Simulation summary

compound; symmetry; case; method; remark; V/N [A^3/atom]; experiment
K2NiF4-type Rb2ZnF4; I4/mmm; -; DFT (r2SCAN); -; 16.7; -
WGe; #198; -1.5% [111] uniaxial strain; SevenNet-l3i5 (machine-learned potential); -; 15.5; -
Te3SeO8; #5; pressurized to 8 GPa; hybrid DFT (HSE06); -; 12.9; Te3SeO8 (P-1) at ambient pressure: volume = 14.64 Å³/atom (diffraction)
L12 AuCu3; #221; -; MACE-MPA-0 (machine-learned potential); -; 13.6; volume = 13.08 Å³/atom (diffraction)
NbTi2Ru3; #123; -; OFR2; -; 14.7; -
Rh4Ni; #87; pressurized to 2.5 GPa; MACE-MPA-0 (machine-learned potential); -; 13.5; -
Mg2ZnS2Se; #36; -; hybrid DFT (HSE06); -; 22.9; -
CsAgPo; #129; -; PET-MAD-S 1.6 (machine-learned potential); -; 38.0; -
GeTe2; #92; -; DFT (LDA); -; 30.3; -
Hf2Zr3VN6; #189; -; hybrid DFT (HSE06); -; 11.4; -
Fe3SnAl2; #123; -; hybrid DFT (HSE06); doubtful; 15.5; -
HfTi2SiC4; #156; -; DFT-PBEsol; -; 12.8; -
Ba3PCl3; #221; -; DFT (r2SCAN); -; 37.3; -
ZnO; #160; -; r2SCAN+rVV10; -; 11.7; ZnO (P63mc): volume = 11.90 Å³/atom (293 K, diffraction)
Co4Cu5; I4/mmm; -; DFT (r2SCAN); doubtful: the cell isn't fully relaxed; 11.2; -
LiTaO2; P63/mmc; -; r2SCAN+D3(BJ); -; 9.3; -
WSi3C4; #38; -1.5% (001) biaxial strain; DFT (r2SCAN); -; 10.9; -
Cs2KCo3Se6; C2/m; +1.2% biaxial strain in the (100) plane; DFT (r2SCAN); -; 23.3; -
Pb2SnS2Te; #164; +1.2% [0001] uniaxial strain; DFT-PBEsol; -; 27.4; -
PbSc2RuO6; R3; +2% biaxial strain in the (0001) plane; DFT (r2SCAN); -; 12.9; -
AgCuHgSnS4; I-4; +1% biaxial strain in the (100) plane; r2SCAN+D3(BJ); -; 22.7; -
Ba4SbICl4; Cm; -; DFT (r2SCAN); -; 39.0; -
Ag3Cu; #139; -; EAM (force field); -; 16.0; -
Mg4ZnS4Te; #82; -; DFT (LDA); -; 23.3; -